Benchmark for La6Mg23Sb (Fm-3m)

Volume
- calculated, r2SCAN: 26.54 Å³/atom
- expt.: 26.54 Å³/atom (298 K, diffraction)